DFT results

We ran SG4 on K3F2Br in #71 (under uniaxial strain of +3% in the [100] direction) and found that its average volume per atom is 26.0 Å³/atom. We ran MS-PBEl on Zr2MoAu in P4/mmm and found that its average volume per atom is 19.1 Å³/atom. When BaMn2P2 in #164 is calculated with PBEsol, the average volume per atom is 18.4 Å³/atom. Experiment gives BaMn2P2 (I4/mmm) a volume of 21.29 Å³/atom (diffraction). When Hf2WAl3 in #166 (under uniaxial strain of +3% in the [0001] direction) is calculated with PBEsol, the average volume per atom is 17.5 Å³/atom. When NiPt in R-3m is calculated with SevenNet-l3i5 (machine-learned potential), the average volume per atom is 14.3 Å³/atom. When AlZn3 in #166 is calculated with vdW-DF-cx, the average volume per atom is 15.0 Å³/atom. When Rb2Sn2SbBi in #8 is calculated with r2SCAN, the average volume per atom is 40.1 Å³/atom. We ran PET-OMat-S+D3(BJ) (machine-learned potential) on BeZn3Se2Te2 in #25 and found that its average volume per atom is 23.7 Å³/atom. We ran rVV10 on VMoSe3Te in #156 and found that its average volume per atom is 22.4 Å³/atom. When Ba2PdSe in #166 is calculated with r2SCAN, the average volume per atom is 35.7 Å³/atom. When Si2Ge3C in #44 is calculated with PBEsol, the average volume per atom is 17.8 Å³/atom. When ordered Ir3Si0.5Ge0.5 in #121 is calculated with r2SCAN+SOC, the average volume per atom is 14.0 Å³/atom. We ran PET-OMat-S (machine-learned potential) on Y2Mn3NiGe4 in #21 and found that its average volume per atom is 16.8 Å³/atom. When GaB4N4Sb in #44 is calculated with HSE06, the average volume per atom is 9.2 Å³/atom. We ran PET-OMat-S+D3(BJ) (machine-learned potential) on InAl2P2N in #44 and found that its average volume per atom is 18.1 Å³/atom. We ran HSE06 on AgHg2GaS4 in I-42m (+2% biaxial strain in the (001) plane) and found that its average volume per atom is 24.1 Å³/atom.